Crystal; Symmetry; Case; Method; Result; experiment
Ti2PtAl3; Cmmm; -; r2SCAN meta-GGA; "lattice parameter along the a axis 3.806 angstrom; b-axis lattice constant 12.05 angstrom; c 4.014 angstrom; D_calc 6.705 g/cm3; average nearest-neighbour interatomic distance 2.742 angstrom"; -
Mg3Zn2Se2Te3; R3m; +1% biaxial strain in the (10-10) plane; GGA-PBEsol; "lattice parameter along the a axis 4.277 angstrom; c 53.87 angstrom; D_calc 4.305 g/cm3; average nearest-neighbour interatomic distance 2.597 angstrom; d_min(Mg–first shell) 2.582 angstrom; d_max from Mg to its first coordination shell 2.804 angstrom"; -
InAl2GaAsBi3; Pm; at 2 GPa; r2SCAN meta-GGA; "lattice parameter along the a axis 7.602 angstrom; b-axis lattice constant 4.370 angstrom; c 7.630 angstrom; D_calc 6.530 g/cm3; average nearest-neighbour interatomic distance 2.607 angstrom; d_min(As–first shell) 2.498 angstrom"; -
Cs3CuF6; P-1; at 4 GPa; HSE06 hybrid DFT; "lattice parameter along the a axis 6.336 angstrom; b-axis lattice constant 6.359 angstrom; c 6.459 angstrom; D_calc 5.050 g/cm3; average nearest-neighbour interatomic distance 2.180 angstrom; d_min(Cs–first shell) 2.731 angstrom"; -
2-MnP4; P-1; -; HSE06 hybrid DFT; "lattice parameter along the a axis 5.070 angstrom; b-axis lattice constant 5.782 angstrom; c 5.813 angstrom; D_calc 4.166 g/cm3; average nearest-neighbour interatomic distance 2.197 angstrom; d_min(P–first shell) 2.171 angstrom"; a = 5.861, b = 5.104, c = 5.836 Å (diffraction, on the paper's own axes), density = 4.065 g/cm³ (triclinic 2-layer (2L), 298 K, X-ray density)
HfTa3Rh4; Cm; -; GGA-PBEsol; "lattice parameter along the a axis 5.738 angstrom; b-axis lattice constant 9.096 angstrom; c 5.361 angstrom; D_calc 14.79 g/cm3; average nearest-neighbour interatomic distance 2.624 angstrom; β angle of the conventional unit cell 114.6 degrees"; -
Ba2HfS4; I4/mmm; -0.75% biaxial strain in the (001) plane; r2SCAN meta-GGA; "lattice parameter along the a axis 4.910 angstrom; c 15.87 angstrom; D_calc 5.049 g/cm3; average nearest-neighbour interatomic distance 2.672 angstrom; d_min(Ba–first shell) 3.098 angstrom; d_max from Ba to its first coordination shell 3.485 angstrom"; unstrained Ba2HfS4 (I4/mmm): a = 4.834, c = 15.842 Å (powder X-ray diffraction)
CoB; Pnma; -; r2SCAN meta-GGA; "lattice parameter along the a axis 5.113 angstrom; b-axis lattice constant 3.045 angstrom; c 3.882 angstrom; D_calc 7.666 g/cm3; average nearest-neighbour interatomic distance 1.950 angstrom; d_min(B–first shell) 1.836 angstrom"; a = 5.243, b = 3.037, c = 3.948 Å (diffraction, on the paper's own axes), density = 7.323 g/cm³ (X-ray)
Ca2La4Sn2ON; I4/mmm; -; r2SCAN meta-GGA; "lattice parameter along the a axis 7.174 angstrom; c 9.828 angstrom; D_calc 5.930 g/cm3; average nearest-neighbour interatomic distance 2.687 angstrom"; -
Ba2ScBiO6; R-3; +2% biaxial strain in the (0001) plane; GGA-PBEsol; "lattice parameter along the a axis 6.023 angstrom; c 14.24 angstrom; D_calc 6.958 g/cm3; average nearest-neighbour interatomic distance 2.254 angstrom; d_min(Bi–first shell) 2.117 angstrom; d_max from Bi to its first coordination shell 2.117 angstrom"; -
Ba6SrCa2Zn3; Cmm2; +3% biaxial strain in the (001) plane; r2SCAN meta-GGA; "lattice parameter along the a axis 5.857 angstrom; b-axis lattice constant 17.61 angstrom; c 10.69 angstrom; D_calc 3.576 g/cm3; average nearest-neighbour interatomic distance 3.562 angstrom; d_min(Ca–first shell) 3.244 angstrom"; -
Ba2N2H; C2/c; -1% biaxial strain in the (001) plane; r2SCAN meta-GGA; "lattice parameter along the a axis 14.04 angstrom; b-axis lattice constant 4.208 angstrom; c 7.149 angstrom; D_calc 4.909 g/cm3; average nearest-neighbour interatomic distance 2.111 angstrom; d_min(N–first shell) 1.278 angstrom"; -
beta-TaNO; -; -; r2SCAN meta-GGA; "lattice parameter along the a axis 4.971 angstrom; b-axis lattice constant 5.035 angstrom; c 5.186 angstrom; D_calc 10.95 g/cm3; average nearest-neighbour interatomic distance 2.022 angstrom; β angle of the conventional unit cell 99.64 degrees"; a = 4.967, b = 5.035, c = 5.183 Å (baddeleyite (monoclinic), 300 K, powder XRD, on the paper's own axes)
MgMnPt2; Pmmm; +0.75% uniaxial strain along [110]; r2SCAN meta-GGA; "lattice parameter along the a axis 3.497 angstrom; b-axis lattice constant 4.171 angstrom; c 4.170 angstrom; D_calc 12.82 g/cm3; average nearest-neighbour interatomic distance 2.721 angstrom; d_min(Mg–first shell) 2.721 angstrom"; -
RbCeS2; R-3m; -; GGA-PBEsol; "lattice parameter along the a axis 4.170 angstrom; c 22.68 angstrom; D_calc 4.226 g/cm3; average nearest-neighbour interatomic distance 2.954 angstrom; d_min(Rb–first shell) 3.322 angstrom; d_max from Rb to its first coordination shell 3.322 angstrom"; a = 4.246, c = 22.8 Å (Guinier powder diffraction)
KLi2SbSe4; I-42m; -; r2SCAN meta-GGA; "lattice parameter along the a axis 7.063 angstrom; c 8.837 angstrom; D_calc 3.696 g/cm3; average nearest-neighbour interatomic distance 2.631 angstrom; average distance from Se to its 3 nearest neighbors 2.600 angstrom"; -